Computed values

DFT-r2SCAN gives SrCd₂As₂ [I4/mmm] an atomic volume of 25.3 A^3/atom.
DFT-r2SCAN gives lead tetrafluoride (PbF₄) [I4/mmm] (spin-unpolarized) an atomic volume of 14.7 A^3/atom. Experimentally, PbF4 (I4/mmm) has a volume of 14.48 Å³/atom (diffraction).
HSEsol gives Ba₂HgWO₆ [I4/m] an atomic volume of 14.5 A^3/atom.
r2SCAN+rVV10 gives palladium(II) chloride (PdCl₂) [P2₁/c] an atomic volume of 22.0 A^3/atom. Experiment gives PdCl2 (Pnnm) a volume of 23.33 Å³/atom (diffraction).
r2SCAN+rVV10 predicts that Cr₃O₄F₂ [P4₂/mnm] has an atomic volume of 9.9 A^3/atom.
DFT-PBE gives Ta₂Ir₆B [Fm3̄m] an atomic volume of 14.4 A^3/atom.
DFT-PBE predicts that ScFe₆Ga₆ [Immm] has an atomic volume of 13.9 A^3/atom. Experiment gives it a volume of 13.99 Å³/atom (diffraction).
r2SCAN+D4 gives LiCdF₃ [R3c] an atomic volume of 11.3 A^3/atom.